Task: estimate the PBEsol result for SnAuSr (P63/mmc) (on the lattice of BaAuSn) (remark: doubtful).
Answer: resistivity at 300 K 100 μΩ cm

Task: estimate the LMBJ result for Au2Rb4HCl (P2/m) (remark: doubtful).
Answer: mean electron mass 0.72 electron masses

Task: estimate the r²SCAN result for Cu6SeS3 (R3).
Answer: density of states within about 0.4 eV of the Fermi level 0.704 states/eV per atom, highest zone-centre vibration of the computed cell 299.0 cm⁻¹ and energy of mixing from Cu3S2 and Cu3Se2 in the R32 structure 3.679 meV/atom

Q: What does rev-vdW-DF2 give for Pb4CGe3 (P-4m2)?
A: The energy of formation is 0.7 eV per atom.

Q: What does SevenNet-0+D3(BJ) (machine-learned potential) give for WSTe (R3m) (+2% biaxial strain in the (0001) plane, other dimensions held)?
A: The lowest optical phonon at the zone centre (negative if imaginary) is 20.55 cm⁻¹.

Measurements on Cu (Fm-3m) find a plasma energy of 8.8 eV (Drude fit to optical data).
Task: estimate the r2SCAN+D3(BJ) result for Cu (copper).
Answer: density of states within about 0.2 eV of the Fermi level 0.281 states/eV per atom, mean Fermi velocity 11.46 10⁵ m/s, Drude plasma energy (mean over directions) 9.370 eV and resistivity times mean free path, ρλ (mean over directions) 6.461 10⁻¹⁶ Ω m²

In the lab, unstrained MgTe (P63mc) shows a volume of 33.00 Å³/atom (diffraction).
Task: estimate the vdW-DF result for zincblende magnesium telluride (+2.4% uniaxial strain along [110]).
Answer: volume 36 Å³ per atom

Task: estimate the r²SCAN result for Ba4N2FI (R-3m) (on the lattice of Ba4N2FBr) (remark: without LO-TO splitting).
Answer: top optical phonon 424 cm⁻¹

Q: What does PBEsol give for B2 ruthenium aluminide (Pm-3m) (-2.4% uniaxial strain along [001])?
A: The resistivity times mean free path, ρλ (in the basal plane) is 5.645 10⁻¹⁶ Ω m², the resistivity times mean free path, ρλ (along c) is 5.179 10⁻¹⁶ Ω m², the energy relative to the unstrained cell is 6.040 meV/atom and the uniaxial stress, positive in tension is -6.255 GPa.

Task: estimate the PBEsol result for Al2CuNaO4 (R-3m) (1 + 1 superlattice).
Answer: mean electron mass 0.50 electron masses

Q: What does HSE06 give for MgHgSe2 (P-4m2) (remark: without LO-TO splitting)?
A: The top optical phonon is 276 cm⁻¹.

Q: What does GFN1-xTB (tight binding) give for Ga2Al2P3Sb (R3m) (remark: without LO-TO splitting)?
A: The top optical phonon is 453 cm⁻¹.

Q: What does r²SCAN give for SrRa3Te4 (Cmmm) (remark: without LO-TO splitting)?
A: The top optical phonon is 109 cm⁻¹.

Task: estimate the HSE06 result for CuPt2Y2 (Immm) (remark: doubtful: the average over energy may be far from the value at the Fermi level itself, and can even change the other way).
Answer: density of states within about 0.2 eV of the Fermi level 0.393 states/eV per atom

Q: What does PET-MAD-S 1.6 (machine-learned potential) give for Cu2SnTe3 (Imm2)?
A: The lowest optical phonon at the zone centre (negative if imaginary) is 47.27 cm⁻¹.

Task: estimate the LDA result for Mg2Si2PAs3 (C2).
Answer: hole mass (harmonic mean over directions) 0.250 m_e

Task: estimate the HSE06 result for Sr2Zn2In2GaSn3 (C2).
Answer: density of states within about 0.2 eV of the Fermi level 0.242 states/eV per atom

Q: What does PBEsol give for CoTiSi (P63mc)?
A: The density of states within about 0.2 eV of the Fermi level is 0.928 states/eV per atom, the shear modulus (Hill average) is 83.41 GPa, the Young's modulus (Hill average) is 217.2 GPa, the elastic constant C11 is 335.3 GPa, the elastic constant C12 is 155.9 GPa and the elastic constant C13 is 122.0 GPa.

Task: estimate the r²SCAN result for Ca3InN (Pm-3m).
Answer: density of states within about 0.2 eV of the Fermi level 0.601 states/eV per atom, Drude plasma energy (mean over directions) 3.794 eV and resistivity times mean free path, ρλ (mean over directions) 16.89 10⁻¹⁶ Ω m²

Q: What does r²SCAN give for AlIn3As2Sb2 (P3m1)?
A: The lattice constant a is 4.389 Å, the lattice constant c is 14.52 Å, the density is 5.243 g/cm³, the mean distance to the nearest neighbour is 2.648 Å, the shortest distance from Sb to its first shell of neighbours is 2.762 Å and the longest distance from Sb to its first shell of neighbours is 2.834 Å.

Task: estimate the HSE06 result for PtSn2Hf2S10 (P-3m1) (remark: doubtful: it includes the strain energy of another functional's geometry).
Answer: energy of formation -1.0 eV per atom

Q: What does PBEsol give for Fr2MoOBr5 (I4mm)?
A: The elastic Debye temperature is 105.3 K.

Task: estimate the DD-r2SCANH result for GeSi4C5 (Imm2) (on the lattice of SnSi4C5).
Answer: computed band gap 2.5 eV

Q: What does AK13 give for Ga2Al2GeAs2Se (C2)?
A: The hole mass (harmonic mean over directions) is 0.402 m_e.

Q: What does MS-PBEl give for Zr2N2Te (P63/mmc) (-1% biaxial strain in the (0001) plane)?
A: The volume is 17 Å³ per atom.

Q: What does r²SCAN give for CuCsC2 (P42/mmc) (-0.75% uniaxial strain along [110])?
A: The energy relative to the unstrained cell is 0.023 meV/atom and the uniaxial stress, positive in tension is -0.037 GPa.

Task: estimate the DD-RSH-CAM+SOC result for Hf2BiNaO6 (Imm2).
Answer: computed smallest direct gap 4.733 eV

Task: estimate the optB88-vdW result for Hg5Cu (P4/mmm).
Answer: volume 24 Å³ per atom

Task: estimate the PBEsol result for Sb3AlNAs3 (Cm) (+1.5% biaxial strain in the (001) plane).
Answer: lattice constant a 15.52 Å, lattice constant b 3.925 Å, lattice constant c 6.403 Å, density 5.375 g/cm³, mean distance to the nearest neighbour 2.357 Å and shortest distance from Al to its first shell of neighbours 1.856 Å

Q: What does MACE-MPA-0 (machine-learned potential) give for AlNiAgTi (F-43m)?
A: The lowest optical phonon at the zone centre (negative if imaginary) is 87.56 cm⁻¹.

Q: What does PET-OMat-S (machine-learned potential) give for PtAu2Cu (Cmmm)?
A: The energy of formation is 0.0 eV per atom.

Q: What does M05 give for AuSbSe2 (R-3m)?
A: The computed smallest direct gap is 3.007 eV.